Simulation summary

| Crystal | Symmetry | System | experiment | Theory | Remark | Result |
|---|---|---|---|---|---|---|
| RbRhS2 | R-3m | - | - | HSE06 | - | theoretical direct gap Eg,dir 2.338 eV |
| orthorhombic SrZrO3 | Pnma | +2% biaxial strain in the (100) plane | - | HSE06 | - | theoretical direct gap Eg,dir 5.165 eV; E_strained − E_unstrained 10.09 meV/atom; average of the two in-plane principal stresses (tension taken as positive) 5.677 GPa |
| C-type Lu2Si2O7 | - | at 3 GPa | Lu2Si2O7 (C2/m) at ambient pressure: optical gap = 7.15 eV (10 K, exciton peak in synchrotron VUV luminescence excitation) | r2SCAN | - | theoretical direct gap Eg,dir 5.359 eV |
| K2TiBr4I2 | C2/m | - | - | DD-r2SCANH | - | theoretical direct gap Eg,dir 3.280 eV; median optical transition energy 8.372 eV |
| chalcopyrite MgGeAs2 | - | - | - | PBEsol+SOC | - | theoretical direct gap Eg,dir 0.663 eV |
| NaAgI6 | P-1 | +0.75% biaxial strain in the (001) plane | - | HSE06 | - | theoretical direct gap Eg,dir 0.884 eV; E_strained − E_unstrained 0.181 meV/atom; average of the two in-plane principal stresses (tension taken as positive) 0.083 GPa |
| ZrSe2 | R-3m | - | ZrSe2 (P-3m1): smallest direct gap = 1.61 eV | HSE06+D3(BJ) | - | theoretical direct gap Eg,dir 1.854 eV |
| C2H6S2 | P212121 | +3% shear strain between [100] and [010] | - | HSE06+D3(BJ) | - | theoretical direct gap Eg,dir 5.449 eV; directionally averaged hole effective mass (harmonic mean) 3.634 m_0; E_strained − E_unstrained 0.160 meV/atom; shear stress 0.101 GPa |
| C2H5NO2 | P3_1 | at 4 GPa | C2H5NO2 (P31) at ambient pressure: optical gap = 4.86 eV (UV-vis transmission) | PBEsol+D3(BJ) | - | theoretical direct gap Eg,dir 4.994 eV |
| cinnabar (HgS) | - | +4.5% shear strain between [1-100] and [11-20] | unstrained HgS (P3121): band gap = 2.1 eV (red form) | GW (G₀W₀@r2SCAN) | - | theoretical direct gap Eg,dir 2.795 eV |
| Cd3Pb5O8 | Cm | - | - | HSE06 | - | theoretical direct gap Eg,dir 2.593 eV |
| TlBr2I | P63/mmc | - | - | PBEsol | - | theoretical direct gap Eg,dir 1.634 eV |
| CaTiN2 | I4_1/amd | - | - | HSE12s | doubtful | theoretical direct gap Eg,dir 0.515 eV |
| Sc3AlO6 | R3 | - | - | evGW0@r2SCAN | - | theoretical direct gap Eg,dir 7.451 eV; median optical transition energy 11.35 eV |
| RuBi4I2 | I4/m | - | - | BEEF-vdW | - | theoretical direct gap Eg,dir 0.498 eV |
| Y2OS2 | P2_1/c | - | - | PBEsol | - | theoretical direct gap Eg,dir 2.465 eV |
| CsZnP | P-6m2 | -1.6% uniaxial strain along [1-100] | - | vdW-DF2 | - | theoretical direct gap Eg,dir 0.506 eV |
| SiSSe | Ima2 | - | - | r2SCAN+rVV10 | - | theoretical direct gap Eg,dir 2.784 eV |
| SnHBr3 | P6_3 | - | - | HSE06+D3(BJ) | - | theoretical direct gap Eg,dir 4.423 eV; directionally averaged hole effective mass (harmonic mean) 2.658 m_0 |
| Ag4CuCl5 | R3m | - | - | r2SCAN | doubtful: it relaxed to a cell whose proportions differ from the given one's by over 8% | theoretical direct gap Eg,dir 0.498 eV |
| C5H10F6N2O4Se2 | P2_1/c | on the lattice of C5H10F6N2O4S2 | - | vdW-DF-cx | - | theoretical direct gap Eg,dir 3.881 eV |
| ZrSnPt2Se8 | P1 | +1% biaxial strain in the (001) plane | - | HSE06 | - | theoretical direct gap Eg,dir 1.524 eV |
| CsMg3ZnNAs2 | Pmm2 | - | - | HSE06 | - | theoretical direct gap Eg,dir 0.784 eV |
| Pd3Ta2S8 | P-3m1 | - | - | HSE06+D3(BJ) | - | theoretical direct gap Eg,dir 2.327 eV |
| Ga4AlInN6 | Cmmm | +1.6% uniaxial strain along [001], other dimensions held | - | GW (G₀W₀@r2SCAN) | - | theoretical direct gap Eg,dir 2.518 eV |
| Cu2GaAlSe4 | Aem2 | +1.2% biaxial strain in the (001) plane | - | HSE06 | - | theoretical direct gap Eg,dir 0.862 eV |
| Rb2O8IBr | I-4m2 | at 10 GPa | - | HSE06 | - | theoretical direct gap Eg,dir 4.751 eV |
| Ga2TeS | P-3m1 | -0.8% uniaxial strain along [1-100] | - | HSE06+D3 | - | theoretical direct gap Eg,dir 0.670 eV; E_strained − E_unstrained -0.080 meV/atom; uniaxial stress (tension positive) -0.737 GPa |
| NaScW2O8 | P-3m1 | on the lattice of NaAlW2O8 | - | HSE06 | - | theoretical direct gap Eg,dir 5.863 eV; median optical transition energy 10.10 eV |
| GeSiO4 | F-43m | - | - | HSE06 | - | theoretical direct gap Eg,dir 6.315 eV |
| ZrAs2O6F2 | P-3m1 | +1.2% uniaxial strain along [0001] | - | evGW0@r2SCAN | - | theoretical direct gap Eg,dir 7.347 eV |
| BeCd6Te7 | R3 | - | - | HSE06 | - | theoretical direct gap Eg,dir 1.790 eV; directionally averaged hole effective mass (harmonic mean) 0.246 m_0 |